First-principles data

CuHg(SeO$_{3}$)$_{2}$ (space group No. 14) | BLYP (remark: it relaxed far from the starting structure) | mean atomic volume: 44.4 Å3/atom; vs measured: volume = 14.51 Å³/atom (293 K, diffraction)
aragonite CaCO$_{3}$ | r²SCAN0 | lattice constant a: 5.681 angstrom | lattice constant b: 4.932 angstrom | c-axis length: 7.920 angstrom; vs measured: a = 4.95 Å (oP20, on the paper's own axes)
In2BP3O12 (space group P63/m) | r²SCANh | ΔE$_{f}$: -2.35 eV per atom
cubic V$_{3}$Si | BLYP | magnetic moment: 0.00 μ_B/atom
NaCl-type RbI | revPBE | elastic constant C$_{33}$: 15.3 GPa | elastic constant C$_{44}$: 3.1 GPa | elastic constant C$_{66}$: 3.1 GPa; vs measured: C44 = 2.9 GPa (rocksalt, low-temperature limit)
Ruddlesden-Popper Ba$_{3}$Zr$_{2}$S$_{7}$ (space group No. 136) | optB88-vdW | mean atomic volume: 26.8 Å3/atom; vs measured: volume = 26.32 Å³/atom (153 K, diffraction)
ThOS (space group No. 129) | HSEsol | mean atomic volume: 17.2 Å3/atom; vs measured: volume = 17.62 Å³/atom (100 K, diffraction)
Ba$_{3}$Dy$_{2}$P$_{4}$S$_{16}$ (space group No. 60) | DFT (PBE) | lattice constant a: 19.407 angstrom | lattice constant b: 10.427 angstrom | c-axis length: 12.778 angstrom; vs measured: a = 19.112, b = 10.265, c = 12.602 Å (293 K, diffraction, on the paper's own axes)
OsO2 (space group P42/mnm) | revPBE+D3 | mean atomic volume: 10.7 Å3/atom; vs measured: volume = 10.75 Å³/atom (diffraction)
beta-BeI$_{2}$ | HSEsol | lattice constant a: 12.536 angstrom | c-axis length: 20.946 angstrom; vs measured: a = 12.19, c = 21.325 Å (diffraction)
eitelite Na$_{2}$Mg(CO$_{3}$)$_{2}$ | BLYP | mean atomic volume: 11.1 Å3/atom; vs measured: volume = 10.52 Å³/atom (diffraction)
monoclinic ZrO$_{2}$ | HSE06+D3 | calculated band gap: 5.33 eV; vs measured: band gap = 5.5 eV
Ba$_{3}$GeS$_{5}$ (space group No. 62), structure from r2SCAN with the rVV10 vdW correction | G0W0 from PBE | calculated smallest direct band-gap energy E$_{g}$,dir: 3.67 eV; vs measured: band gap = 3.0 eV (orthorhombic, single crystal)
inverse Heusler Fe2CoSi (space group F-43m) | vdW-DF2 | mean atomic volume: 11.7 Å3/atom
Ba$_{2}$SmInSe$_{5}$ (space group No. 36) | vdW-DF2 | ΔE$_{f}$: -1.72 eV per atom
SnNb2O6 (space group C2/c), on the r2SCAN structure | HISS | calculated smallest direct band-gap energy E$_{g}$,dir: 2.95 eV
IrSe2 (space group Pnma) | LAK | calculated band gap: 0.35 eV; vs measured: optical gap = 1.0 eV (300 K, direct, approximate)
diamond-cubic Ge | MS2 | mean atomic volume: 22.4 Å3/atom; vs measured: volume = 22.63 Å³/atom (diffraction)
rhombohedral CsGeBr3 (space group R3m) | r²SCAN+D4 | ΔE$_{f}$: -1.23 eV per atom
hashemite (BaCrO$_{4}$), r²SCAN-relaxed geometry | DD-r²SCANH with spin-orbit coupling | calculated band gap: 5.75 eV; vs measured: band gap = 2.6 eV
orthorhombic SnSe (space group No. 62), structure from r2SCAN with the rVV10 vdW correction | mBJ | calculated smallest direct band-gap energy E$_{g}$,dir: 1.18 eV; vs measured: smallest direct gap = 1.07 eV (orthorhombic (GeS-type, Pnma), single crystal, 20 K, photoreflectance)
zinc-blende InSb (space group F-43m) | rev-vdW-DF2 | bulk modulus B: 39 GPa; vs measured: bulk modulus = 48.31 GPa
β-brass (CuZn) | r²SCAN+rVV10 | v$_{L}$: 4.77 km s⁻¹ | shear sound velocity: 2.20 km s⁻¹ | θ$_{Debye}$: 287 K; vs measured: Debye temperature = 291 K (calorimetric, specific heat below 4.2 K)
NbIr (space group P4/mmm) | rev-vdW-DF2 | lattice constant a: 2.859 angstrom | c-axis length: 3.876 angstrom; vs measured: a = 2.848, c = 3.863 Å (diffraction)